| Crystal | Space group | Case | experiment | Method | V/N [Å³/atom] |
|---|---|---|---|---|---|
| Al1 Ir2 Y1 Zr1 | #119 | - | - | PBEsol | 19.5 |
| Ba1 Bi1 O6 Sb1 | #149 | - | - | PET-OMat-S (machine-learned potential) | 17.4 |
| Ba2 Br5 | #72 | -1.5% isotropic strain within the (001) plane | - | rev-vdW-DF2 | 32.6 |
| B1 K1 O2 | #122 | - | B1 K1 O2 (R-3c): volume = 14.37 Å³/atom (diffraction) | SCAN+rVV10 | 9.9 |